First-principles data

DFT (PBEsol) predicts that TlGeBrI2 [Cm] has a volume of 39 Å³/atom. DFT (PBEsol) predicts that ZrNi [P4/mmm] (under 7.5 GPa) has a density of states within about 0.2 eV of the Fermi level of 1.092 states/eV per atom, a mean Fermi velocity of 4.578 10⁵ m/s and an enthalpy relative to the P4/nmm structure of -98.09 meV/atom. DFT (PBE) gives CaAl2HfO6 [P4/mmm] a hole mass (harmonic mean over directions) of 0.826 m_e, a shear modulus (Hill average) of 131.3 GPa, a Young's modulus (Hill average) of 322.1 GPa, an elastic constant C11 of 364.9 GPa and an elastic constant C12 of 122.2 GPa. DFT (PBEsol) gives GaP [R-3m] a volume of 20 Å³/atom. In the lab, GaP (F-43m) shows a volume of 20.24 Å³/atom (diffraction). DFT (r2SCAN) gives hcp Hf [P63/mmc] (remark: without LO-TO splitting) a top optical phonon of 94 cm-1. RPBE predicts that Os2BSb [P21] has an energy of formation of 0.4 eV/atom. DFT (PBEsol) predicts that ordered Mo0.5W0.5N [P4/mmm] has a density of 12.86 g/cm³, a mean distance to the nearest neighbour of 2.143 Å, a lattice constant a of 3.045 Å, a lattice constant c of 4.286 Å and a mean distance from the Mo site to its 6 nearest neighbours of 2.150 Å. DFT (PBE) predicts that ordered Cd0.75Zn0.25Se [P3m1] (under +1.5% shear between [11-20] and [1-100]) has a theoretical band gap of 0.5 eV. GW (G0W0@PBE) predicts that rock-salt RbBr [Fm-3m] (under 1 GPa) has a theoretical smallest direct gap of 6.835 eV. Experiment gives RbBr (rocksalt, Fm-3m) at ambient pressure a band gap of 7.4 eV. DFT-LDA gives a nanosheet of Sb2Te3 an electron affinity of 4.2 eV. DFT (PBEsol) predicts that MnFeCo4Ni2 [P3m1] (biaxial ε_∥ = +2%, (0001) plane) has a net moment of 1.1 μB/atom. DFT (PBE) predicts that antiperovskite Sc3InC [Pm-3m] (remark: doubtful) has a density of states within about 0.2 eV of the Fermi level of 0.151 states/eV per atom. DFT (PBE) gives CuAu-I-type MnPd (under +1.8% shear between [100] and [001]) a largest spin moment on one atom of 3.799 μB, an energy relative to the unstrained cell of 1.346 meV/atom and a shear stress of 1.627 GPa. In the lab, unstrained MnPd (CuAuI type, P4/mmm) shows an ordered moment of 4.4 μB (for Mn, 298 K, neutron diffraction). DFT (PBEsol) gives delafossite AgAlO2 [R-3m] (-3.6% uniaxial strain along [0001]) a volume of 11 Å³/atom. Experimentally, unstrained AgAlO2 (P63/mmc) has a volume of 11.09 Å³/atom (diffraction). SevenNet-0 (machine-learned potential) gives alpha-CsCl [Pm-3m] a longitudinal speed of sound in a polycrystal of 2.370 km/s, a transverse speed of sound in a polycrystal of 1.232 km/s and an elastic Debye temperature of 122.8 K. Experimentally, it has a longitudinal speed of sound of 2.82 km/s (CsCl type, 286 K, Hill average from single-crystal constants, ultrasonic pulse), a transverse speed of sound of 1.586 km/s (CsCl type, 298 K, Hill average from single-crystal constants, ultrasonic pulse) and a Debye temperature of 159 K (from elastic constants). AM05 predicts that CsLiTa2O6 [Fm-3m] (at 2.5 GPa) has a theoretical smallest direct gap of 2.125 eV. PET-OMat-S (machine-learned potential) gives Sr2MnCoO6 [P4/mmm] (biaxial ε_∥ = -0.5%, (110) plane) an energy relative to the unstrained cell of 0.430 meV/atom and a mean in-plane stress, positive in tension of -1.233 GPa. DFT (PBEsol) predicts that HfWN2 [P-6m2] has a bulk modulus of 315 GPa. DFT (r2SCAN) gives AgNiSn2 [P-3m1] a density of states within about 0.2 eV of the Fermi level of 0.414 states/eV per atom and a mean Fermi velocity of 7.983 10⁵ m/s. DFT (PBE) gives SrCeO3 [P3m1] (biaxially strained by -3% in the (0001) plane, cell otherwise fixed) a lowest optical phonon at the zone centre (negative if imaginary) of 114.4 cm⁻¹, a mean electronic relative permittivity of 5.649, a long-wavelength refractive index (mean over directions) of 2.377 and a birefringence (extraordinary less ordinary index) of -0.192. PBE+D3(BJ) predicts that As2AlB3N6 [P3m1] (under 6 GPa) has a change in volume of -10.07 %. DFT-LDA gives YZrRh4 [F-43m] (under 15 GPa) a density of states within about 0.2 eV of the Fermi level of 0.646 states/eV per atom. SevenNet-l3i5 (machine-learned potential) predicts that a nanosheet of Hf3SnS8 has a mean in-plane Young's modulus of the sheet of 59.35 N/m. DFT (PBE) predicts that Sr2GaSbO6 [Fm-3m] has a mean electron mass of 0.17 m_e.